Benchmark for paraelectric LiNbO3

### Volume
| source | value | notes |
|---|---|---|
| PBE+rVV10L | 10.97 Å³/atom | calculated |
| hybrid DFT (HSE06) | 10.51 Å³/atom | calculated |
| DFT (r2SCAN) | 10.62 Å³/atom | calculated |
| r2SCAN+SOC | 10.62 Å³/atom | calculated |
| SevenNet-0 (machine-learned potential) | 11.15 Å³/atom | calculated |
| rev-vdW-DF2 | 10.9 Å³/atom | calculated |
| r2SCAN+D3(BJ) | 10.51 Å³/atom | calculated |
| DFT (PBE) | 10.86 Å³/atom | calculated |
| DFT (PBEsol) | 10.58 Å³/atom | calculated |
| the RPA on the volume (on r2SCAN's orbitals) | 10.57 Å³/atom | calculated |
| PET-MAD-S 1.6 (machine-learned potential) | 10.61 Å³/atom | calculated |
| MACE-MPA-0 (machine-learned potential) | 11.16 Å³/atom | calculated |
| DFT-LDA | 10.3 Å³/atom | calculated |
| r2SCAN+rVV10 | 10.54 Å³/atom | calculated |
| experiment | 10.29 Å³/atom | diffraction |

### Lattice constant c
| source | value | notes |
|---|---|---|
| hybrid DFT (HSE06) | 13.64 Å | calculated |
| DFT (PBEsol) | 13.64 Å | calculated |
| DFT (r2SCAN) | 13.68 Å | calculated |
| DFT (PBE) | 13.79 Å | calculated |
| DFT-LDA | 13.56 Å | calculated |
| experiment | 13.499 Å | diffraction |

### Lattice constant a
| source | value | notes |
|---|---|---|
| DFT (PBE) | 5.222 Å | calculated |
| DFT (PBEsol) | 5.183 Å | calculated |
| DFT (r2SCAN) | 5.185 Å | calculated |
| DFT-LDA | 5.128 Å | calculated |
| hybrid DFT (HSE06) | 5.167 Å | calculated |
| experiment | 5.138 Å | diffraction |